Computed values

- Ag16Mg7SnGe8Se32 in P1, no. 1: HSEsol net magnetization 0.0 μ_B/atom
- Li17In21O40 in P1: r2SCAN rigidity modulus 58 GPa, Young's modulus E 148 GPa
- AgZn2GaTe4(102) slab in I-42m, no. 121: the study of adsorption in HSE06+D4 (starting from r2SCAN+rVV10's structures) oxygen adsorption energy E_ads at the HSE06-D4 level 1.75 eV, sulfur adsorption energy E_ads at the HSE06-D4 level 0.42 eV, E_ads(O) − E_ads(S) (HSE06+D4) 1.33 eV
- Ti2OsPd2 in I4/mmm, no. 139: r2SCAN ρ 11.08 g cm⁻³, cohesive energy 5.80 eV/atom, Fermi-level density of states 0.38 per eV per atom
- Zr2IrAu2In in Amm2, (010) surface: LDA work function 4.5 eV
- alpha-PbO2-type SnO2, spin-restricted: r2SCAN+rVV10 volume per atom 12 Å³ per atom [observed: SnO2 (P42/mnm): volume = 11.91 Å³/atom (diffraction)]
- InGa3Se5(101) slab in C2, no. 5: r2SCAN+rVV10 (remark: may be polar) surface energy γ 0.5 J m⁻²
- Sr14Mg27Sb28 in P3, no. 143: r2SCAN net magnetization 0.0 μ_B/atom
- SrY4O6 in Cmcm, no. 63: r2SCAN net magnetization 0.0 μ_B/atom
- eta-carbide-type Hf4Ni2O: r2SCAN volume per atom 16 Å³ per atom
- CeAl2N3 in Cmc2_1, no. 36: r2SCAN volume per atom 13 Å³ per atom
- Nb16InPbSi6C8 in P-6: r2SCAN volume per atom 14 Å³ per atom